{"formula": "Ge3Si", "sg": "No. 115", "xc": "AM05", "calculated band gap [eV]": 0.2}
{"formula": "C3Hf2Ta(10-10) slab", "sg": "No. 164", "case": "11.1 Å thin film", "xc": "r2SCAN meta-GGA", "calculated band gap [eV]": 0.0}
{"formula": "B4 MgS(10-10) slab", "case": "10.5 Å thin film", "xc": "LAK", "calculated band gap [eV]": 3.9}
{"formula": "NaSbTe2(11-20) slab", "sg": "No. 156", "case": "10.4 Å thin film", "xc": "HSE06@PBE", "remark": "doubtful: the cells may differ in a second way, such as a distortion that only some of them made, so their differences needn't come from the stated change", "calculated band gap [eV]": 1.1, "experiment": "bulk NaSbTe2 (alloy, Fm-3m): band gap = 0.47 eV"}
{"formula": "Mo2SSe2Te", "sg": "No. 11", "case": "nanosheet, 1 layer thick", "xc": "HSE06@PBE", "calculated band gap [eV]": 1.9}
{"formula": "AlAsGa3P3", "sg": "No. 8", "xc": "DFT-LDA", "calculated band gap [eV]": 1.3}
{"formula": "MoO3-II", "sg": "No. 11", "case": "nanosheet, 2-layer", "xc": "PBE0@PBE", "calculated band gap [eV]": 4.0, "experiment": "bulk MoO3 (orthorhombic alpha-MoO3, Pnma): band gap = 3.2 eV"}
{"formula": "ClFe2P", "sg": "No. 99", "case": "nanosheet, 2-layer", "xc": "DFT (PBE)", "calculated band gap [eV]": 0.0}
{"formula": "RuTi", "sg": "R-3m", "xc": "DFT-LDA", "calculated band gap [eV]": 0.0, "experiment": "RuTi (B2, Pm-3m): band gap = 0 eV (a metal, no gap)"}
{"formula": "AsCoINi", "sg": "No. 156", "case": "nanosheet, 2-layer", "xc": "DFT-LDA", "calculated band gap [eV]": 0.0}
{"formula": "SSe2Zn3(11-20) slab", "sg": "No. 156", "case": "8.0 Å thin film", "xc": "DFT (PBEsol)", "calculated band gap [eV]": 2.0}
{"formula": "β-Ga2O3", "sg": "No. 12", "xc": "r2SCAN meta-GGA", "calculated band gap [eV]": 2.6, "experiment": "band gap = 4.56 eV (monoclinic beta, ceramic, UV-vis absorption)"}
{"formula": "PdTe2", "sg": "P-3m1", "case": "(10-10) surface, 10.5 Å film", "xc": "optB88-vdW", "calculated band gap [eV]": 0.0, "experiment": "bulk PdTe2 (C6, P-3m1): band gap = 0 eV (a metal, no gap)"}
{"formula": "PbTe", "case": "(001)-oriented film, approximately 10 Å thick", "xc": "HSE06 hybrid DFT", "calculated band gap [eV]": 1.2}
{"formula": "ClCuTe2", "case": "nanosheet", "xc": "PBE+D3", "calculated band gap [eV]": 0.8}
{"formula": "O6PbSc2Sn", "sg": "No. 146", "xc": "mBJ", "calculated band gap [eV]": 3.4}
{"formula": "GeO4Si", "sg": "No. 82", "xc": "HSE06@PBE", "calculated band gap [eV]": 6.8}
{"formula": "HfO4Ti(010) slab", "sg": "No. 18", "case": "5.1 Å thin film", "xc": "TPSS", "calculated band gap [eV]": 3.2, "experiment": "HfO4Ti (orthorhombic, Pbcn): optical gap = 3.42 eV (film, annealed, indirect allowed transition, XPS Hf:Ti 0.38:0.62, optical absorption)"}
{"formula": "Al3As2P", "sg": "No. 36", "xc": "GW (G0W0 from PBE)", "calculated band gap [eV]": 2.5}
{"formula": "SSeTeZn3(11-20) slab", "sg": "No. 156", "case": "4.1 Å thin film", "xc": "PBE0@PBE", "calculated band gap [eV]": 4.2}
{"formula": "HfO4Si", "sg": "No. 65", "xc": "PBE0@PBE", "calculated band gap [eV]": 4.4, "experiment": "HfO4Si (amorphous): band gap = 6.0 eV"}
{"formula": "Bi2BrI5", "sg": "No. 8", "xc": "PBEsol+D3(BJ)", "calculated band gap [eV]": 2.1}
{"formula": "InGaSb2", "sg": "P3m1", "case": "(11-20) surface, 6.7 Å film", "xc": "DFT (PBE)", "calculated band gap [eV]": 0.5, "experiment": "bulk Ga0.5In0.5Sb (alloy, F-43m): band gap = 0.34 eV"}
{"formula": "wurtzite GaP", "sg": "No. 186", "xc": "HSE06@PBE", "calculated band gap [eV]": 2.1, "experiment": "GaP (wurtzite, P63mc): band gap = 2.13 eV (nanostructure, 4 K)"}